{"formula": "ZnTiO3", "sg": "Pna21", "case": "+3% biaxial strain in the (001) plane, other dimensions held", "xc": "rigid-ion Morse (force field)", "remark": "doubtful; without LO-TO splitting", "highest-frequency Γ mode without LO–TO splitting [cm^-1]": 773}
{"formula": "SiO2", "sg": "P41212", "case": "at 4 GPa", "xc": "BKS (force field)", "atomic volume [Å3/atom]": 11.8, "observed": "SiO2 (P41212) at ambient pressure: volume = 14.11 Å³/atom (10 K, diffraction)"}
{"formula": "Hf3W3Ga2", "sg": "R32", "xc": "PET-OMat-S (machine-learned potential)", "atomic volume [Å3/atom]": 17.7}
{"formula": "1T-MoS2", "sg": "No. 164", "xc": "r2SCAN+rVV10", "calculated E_gap [eV]": 0.00}
{"formula": "AlB2-type NbB2", "sg": "No. 191", "case": "under uniaxial strain of +1% in the [1-100] direction", "xc": "WC", "near-Fermi-level density of states (DOS, window half-width ≈ 0.2 eV) [states/eV per atom]": 0.340, "average electron speed at the Fermi level [10⁵ m/s]": 8.115}
{"formula": "CuGaTe2", "sg": "C2/m", "xc": "MACE-MPA-0 (machine-learned potential)", "atomic volume [Å3/atom]": 23.2}
{"formula": "TiSn2S5Se", "sg": "No. 156", "case": "under uniaxial strain of +1.5% in the [0001] direction", "xc": "rev-vdW-DF2", "energy relative to the unstrained structure [meV per atom]": 0.264, "tension-positive uniaxial stress [GPa]": 0.387}
{"formula": "Si2CGe", "sg": "No. 115", "case": "(001) in-plane biaxial strain of -1%", "xc": "PET-OMAD-S (machine-learned potential)", "atomic volume [Å3/atom]": 14.8}
{"formula": "HfS2", "case": "2D sheet, uniaxial Δa/a_0 = +2% at fixed transverse dimensions, with a the shortest lattice vector", "xc": "PBE", "E_vac − E_CBM [eV]": 5.04}
{"formula": "rock-salt BaO", "sg": "Fm-3m", "xc": "LDA", "atomic volume [Å3/atom]": 20.3}
{"formula": "RuPd2Pt3Si3", "sg": "Amm2", "case": "on the lattice of RuPd2Ni3Si3", "xc": "r²SCAN", "near-Fermi-level density of states (DOS, window half-width ≈ 0.2 eV) [states/eV per atom]": 0.398}
{"formula": "MgGeN2", "sg": "P3m1", "case": "+1% biaxial strain in the (0001) plane", "xc": "PBE", "remark": "doubtful: the gap is so narrow that the bands may be crossed or inverted", "calculated E_gap [eV]": 0.03, "observed": "MgGeN2 (Pna21): band gap = 4.28 eV (film, optical transmittance)"}